Q: What does r²SCAN+D3(BJ) give for TiS3 in P21/m, monoclinic?
A: The cell parameter a is 4.977 angstrom, the cell length b is 3.399 angstrom, the unit-cell edge length c is 8.780 angstrom, the crystal density is 3.247 g/cm³, the mean NN distance is 2.242 angstrom and the β (conventional cell) is 97.28 deg.
Experiment gives TiS3 (P21/m) a = 4.948, b = 3.379, c = 8.748 Å (single crystal, single-crystal X-ray diffraction, on the paper's own axes) and a density of 3.25 g/cm³ (x-ray).

Q: What does MACE-MPA-0 (machine-learned potential) give for a neutral Ta antisite on the W site in TaWS2Se2 in P3m1, trigonal (24-atom cell, μ_i = μ_i(pure element)) (remark: doubtful: it includes the strain energy of another functional's geometry)?
A: The formation enthalpy is -0.84 eV.

Q: What does DFT-r2SCAN give for CuMnSb in I-4m2, tetragonal?
A: The density of states N(E) averaged over approximately E_F ± 0.4 eV is 0.182 states/eV per atom and the maximum atom-resolved spin moment is 4.105 Bohr magnetons.
As measured, CuMnSb (F-43m) has an ordered moment of 3.8 μB (single crystal, for Mn, single-crystal neutron diffraction at low temperature).

Task: estimate the DFT-PBE result for the (11-20) surface plane of TaAl in P-6m2, hexagonal (8.8-Å-thick slab).
Answer: work function 3.78 eV

Task: estimate the rev-vdW-DF2 result for CaSiTe3 in R3m, rhombohedral.
Answer: mean atomic volume 29.2 Å^3/atom

Task: estimate the DFT (LDA) result for an Al-on-Si substitution (next to 4 C) in Si2CGe in P-4m2, tetragonal (with 12.5% aluminum).
Answer: density of states N(E) averaged over approximately E_F ± 0.4 eV 0.141 states/eV per atom

Task: estimate the DFT-PBEsol result for the (100) surface plane of ScIrSi3 in I4mm, tetragonal (8.1-Å-thick slab).
Answer: mean NN distance 2.413 angstrom, extent of the slab's atomic coordinates along the surface normal 6.406 angstrom and shortest interatomic contact 2.257 angstrom

Q: What does DFT (LDA) give for the (111) surface plane of fluorite-type CoSi2 in Fm-3m, cubic (18.3-Å-thick slab)?
A: The mean NN distance is 2.280 angstrom, the extent of the slab's atomic coordinates along the surface normal is 16.59 angstrom and the shortest interatomic contact is 2.258 angstrom.

Task: estimate the DFT-HSE06 result for the (110) surface plane of ScAuGe in F-43m, cubic (6.7-Å-thick slab).
Answer: work function 4.27 eV

Task: estimate the DFT-HSE06 result for a free-standing 2D crystal of 1T-HfSe2 (1L).
Answer: valence band maximum below the vacuum level 5.99 eV

Task: estimate the r²SCAN+rVV10 result for a Ge-on-As substitution in CaCo2As2 in I4/mmm, tetragonal (with 25% germanium).
Answer: density of states N(E) averaged over approximately E_F ± 0.4 eV 0.553 states/eV per atom, total spin moment per cell 2.74 Bohr magnetons and maximum atom-resolved spin moment 0.744 Bohr magnetons

Q: What does rev-vdW-DF2 give for a free-standing 2D crystal of alpha-SnSe in Pnma, orthorhombic (1L)?
A: The mean NN distance is 2.725 angstrom, the thickness excluding van der Waals radii is 2.812 angstrom, the cell parameter a is 4.267 angstrom and the cell length b is 4.360 angstrom.

Task: estimate the DFT-PBEsol result for C substituting for N (site 6 of 8) in Zn4Si3GeN8 in P1 (1 in 16).
Answer: theoretical largest spacing between adjacent energy levels near the Fermi level 2.285 eV and theoretical ε(lowest unoccupied) − ε(highest occupied) 0.407 eV

Task: estimate the DFT-PBE result for a neutral O interstitial in rock-salt TiN in Fm-3m (32-atom cell).
Answer: largest atomic shift in the host crystal 0.302 angstrom

Q: What does DFT-r2SCAN give for the (010) surface of Nb2O5 in Pmmn (6.4 Å film)?
A: The theoretical direct gap E_g,dir is 3.255 eV.
Experimentally, bulk Nb2O5 (orthorhombic, Pbam) has a band gap of 3.5 eV.

Q: What does r²SCAN+rVV10 give for the (11-20) surface plane of Al4P2AsSb in R3m, rhombohedral (8.0-Å-thick slab)?
A: The CBM depth below vacuum is 4.21 eV.

Q: What does PBE+U+D3(BJ) give for the (100) surface of Mg3Zn2HgO6 in C2 (9.8 Å film)?
A: The valence band maximum below the vacuum level is 6.02 eV.

Q: What does DFT-r2SCAN give for a neutral Cl vacancy (next to 8 Cl, 2 Lu and 1 Y) in YLuCl6 in P-6 (24-atom cell, from the pure elements)?
A: The formation enthalpy is 4.27 eV.

Task: estimate the HSE06@PBE result for a free-standing 2D crystal of MoSSe in P63mc, hexagonal (3-layer slab).
Answer: theoretical E_gap 0.74 eV
In experiments on MoSSe (Janus 1H monolayer, P3m1), the optical gap is 1.75 eV (monolayer, 77 K, photoluminescence).

Q: What does DFT-PBEsol give for ordered Zr0.5Ti0.5Si2 in F222, orthorhombic?
A: The density of states N(E) averaged over approximately E_F ± 0.2 eV is 0.359 states/eV per atom.

Task: estimate the DFT-r2SCAN result for the (110) surface plane of ordered Ta0.5Nb0.5Ru in P4/mmm, tetragonal (10.7-Å-thick slab).
Answer: work function 4.59 eV

Task: estimate the HSE06@PBE result for InGaN2 in P-4m2.
Answer: theoretical largest spacing between adjacent energy levels near the Fermi level 1.355 eV and theoretical ε(lowest unoccupied) − ε(highest occupied) 1.355 eV
In experiments on In0.5Ga0.5N (alloy, wurtzite, P63mc), the band gap is 1.75 eV (film, 295 K, optical absorption).

Task: estimate the HSE06+D3(BJ) result for Se substituting for S in AgCuS in Pnma (1 in 8).
Answer: theoretical largest spacing between adjacent energy levels near the Fermi level 1.260 eV and theoretical ε(lowest unoccupied) − ε(highest occupied) 1.260 eV
When undoped AgCuS (room-temperature orthorhombic (beta), Cmc21) is measured, the band gap is 0.9 eV (optical diffuse reflectance).

Q: What does HSE06@PBE give for hexagonal GeO2?
A: The theoretical E_gap is 5.05 eV.
When it is measured, the band gap is 6.6 eV (hexagonal, quartz type).

Task: estimate the DFT-PBEsol result for an Al-on-Zn substitution (site 2 of 5) in ZnS in Cm, monoclinic (on 1 of 15 sublattice sites).
Answer: theoretical largest spacing between adjacent energy levels near the Fermi level 1.965 eV and theoretical ε(lowest unoccupied) − ε(highest occupied) 0.000 eV
Experiment gives undoped ZnS (cubic, F-43m) a band gap of 3.68 eV (298 K).

Task: estimate the DFT-r2SCAN result for a Bi-on-Si substitution in stishovite (SiO2) in P42/mnm, tetragonal (on 1 of 8 sublattice sites) (remark: doubtful).
Answer: total spin moment per cell 0.499 Bohr magnetons and maximum atom-resolved spin moment 0.133 Bohr magnetons

Task: estimate the DFT-PBEsol result for SrCaC2H4O6Cl2 in Cm, monoclinic (remark: doubtful).
Answer: orientationally averaged effective hole mass (harmonic average) 3.175 m0

Q: What does DFT-PBE give for CaCdC2O6 in P21/c, monoclinic (remark: doubtful: the cell and its end members may not have kept one structure)?
A: The mixing enthalpy with respect to Pnma CaCO3 and Pnma CdCO3 is -4.359 meV atom⁻¹.

Task: estimate the DFT-PBE result for a Ni-on-Cu substitution in WCuAl4 in Cmme, orthorhombic (on 1 of 6 sublattice sites) (remark: doubtful: it includes the strain energy of another functional's geometry).
Answer: substitution energy E_sub -1.01 eV

Task: estimate the HSEsol result for a neutral vacancy on the Sn sublattice in a sheet of Sn2GeSe6 (27 atoms per supercell) (remark: doubtful).
Answer: CBM depth below vacuum 4.89 eV

Q: What does DFT (LDA) give for InSn4 in Ccce?
A: The density of states N(E) averaged over approximately E_F ± 0.4 eV is 0.534 states/eV per atom.

Q: What does rev-vdW-DF2 give for a neutral vacancy on the Nb sublattice in NbWSe4 in P-6m2, hexagonal (24 atoms per supercell)?
A: The density of states N(E) averaged over approximately E_F ± 0.4 eV is 0.304 states/eV per atom.